Calculated properties

crystal	space group	system	measured	theory	remark	result
Nb1 Rh1 Ru5 Ta1	Pmm2, No. 25	-	-	PW91	-	N(E) within ~0.2 eV of EF 1.097 states/eV per atom
Ag3 H4 Li1 Pd2	Amm2, No. 38	-	-	MS2	-	N(E) within ~0.2 eV of EF 0.125 states/eV per atom
Bi2 Ni2 Sr1 Ti1	R3m, No. 160	biaxially strained by -0.8% in the (0001) plane	-	DFT-PBEsol	-	N(E) within ~0.2 eV of EF 0.311 states/eV per atom; strain energy Es 1.453 meV per atom; average of the two in-plane principal stresses (tension taken as positive) -1.134 GPa
Al1 K1 O6 Ru2	Imm2, No. 44	biaxially strained by -0.5% in the (001) plane	-	DFT-PBEsol	doubtful: the average over energy may be far from the value at the Fermi level itself, and can even change the other way	N(E) within ~0.2 eV of EF 0.643 states/eV per atom
Ba1 Ca1 I1 N1	Pmm2, No. 25	-	-	DFT-PBE	-	N(E) within ~0.2 eV of EF 0.123 states/eV per atom
In1 O1 Pr3	Pm-3m, No. 221	-	-	WC	-	N(E) within ~0.2 eV of EF 5.046 states/eV per atom; spin polarisation of the electronic states near the Fermi level 88.85 %; maximum spin magnetic moment on a single atom 2.152 μ_B
AgAu2Sn	Pmm2	on the lattice of AgCu2Sn	-	DFT-PBEsol	-	N(E) within ~0.2 eV of EF 0.242 states/eV per atom
tetragonal VIr	-	+1.5% (001) biaxial strain, out-of-plane dimension fixed	-	WC	-	N(E) within ~0.2 eV of EF 1.112 states/eV per atom; average Fermi velocity 4.295 10⁵ m/s
iron monosilicide	Fm-3m, No. 225	-	-	DFT-PBEsol	not the ground state	N(E) within ~0.2 eV of EF 1.392 states/eV per atom; average Fermi velocity 2.539 10⁵ m/s; spin polarisation of the electronic states near the Fermi level -60.44 %; maximum spin magnetic moment on a single atom 1.193 μ_B; energy per atom referenced to the P213 structure 839.3 meV per atom
Heusler Ru2FeSn	-	biaxially strained by -1.2% in the (001) plane	unstrained Ru2FeSn (Fm-3m): ordered moment 3.16 μB (for Fe, 15 K, neutron powder diffraction)	DFT (LDA)	-	N(E) within ~0.2 eV of EF 0.867 states/eV per atom; average Fermi velocity 2.922 10⁵ m/s; spin polarisation of the electronic states near the Fermi level 35.33 %; maximum spin magnetic moment on a single atom 2.923 μ_B
H1 Ni2	R-3m, No. 166	+1% uniaxial deformation along [0001]	-	BLYP	-	N(E) within ~0.2 eV of EF 1.150 states/eV per atom; average Fermi velocity 2.149 10⁵ m/s; spin polarisation of the electronic states near the Fermi level -50.03 %; maximum spin magnetic moment on a single atom 0.191 μ_B
Si4GeSn3	P2	+1% uniaxial strain along [010]	-	DFT-PBEsol	-	N(E) within ~0.2 eV of EF 0.043 states/eV per atom; strain energy Es 0.598 meV per atom; uniaxial stress (+ tensile, − compressive) 0.767 GPa
Li2Bi	Fd-3m	on the lattice of Au2Bi	-	DFT-PBEsol	-	N(E) within ~0.2 eV of EF 0.543 states/eV per atom
In1 Pd1 Si1	I4mm, No. 107	fixed AuInSi cell	-	DFT-PBEsol	-	N(E) within ~0.2 eV of EF 0.467 states/eV per atom; average Fermi velocity 8.500 10⁵ m/s
TaPt2S6	C2/m	-	-	rev-vdW-DF2	-	N(E) within ~0.2 eV of EF 0.517 states/eV per atom
C2 Ta1 W1	R-3m, No. 166	+1.12% [11-20]/[0001] shear strain	-	DFT (LDA)	-	N(E) within ~0.2 eV of EF 0.373 states/eV per atom; average Fermi velocity 7.506 10⁵ m/s; strain energy Es 1.136 meV per atom; shear stress 3.164 GPa
Mn1 Ni1 Pd1 Pt1	Pmmm, No. 47	-	-	DFT-PBE	-	N(E) within ~0.2 eV of EF 0.912 states/eV per atom; average Fermi velocity 3.264 10⁵ m/s; spin polarisation of the electronic states near the Fermi level 6.53 %; maximum spin magnetic moment on a single atom 3.427 μ_B
As3 B1 In2	P3m1, No. 156	-	-	DFT-PBE	-	N(E) within ~0.2 eV of EF 0.067 states/eV per atom
Ag1 Au2 In1 Sn1	P3m1, No. 156	-	-	revPBE	-	N(E) within ~0.2 eV of EF 0.356 states/eV per atom
Al1 Ta1	P4/mmm, No. 123	-	-	PBEsol+SOC	-	N(E) within ~0.2 eV of EF 0.345 states/eV per atom; average Fermi velocity 5.565 10⁵ m/s
NbWS2Se2	P3m1	+3% biaxial strain in the (0001) plane	-	DFT (LDA)	-	N(E) within ~0.2 eV of EF 0.501 states/eV per atom
ZrS2	P63/mmc	-	-	LDA+SOC	doubtful	N(E) within ~0.2 eV of EF 0.220 states/eV per atom
Co1 Fe2 Mn1	Pmmm, No. 47	-	-	SCAN	-	N(E) within ~0.2 eV of EF 0.937 states/eV per atom; average Fermi velocity 2.928 10⁵ m/s; spin polarisation of the electronic states near the Fermi level 13.79 %; maximum spin magnetic moment on a single atom 2.770 μ_B
AgCd	P-6m2	-	-	PBEsol+SOC	-	N(E) within ~0.2 eV of EF 0.317 states/eV per atom; average Fermi velocity 12.45 10⁵ m/s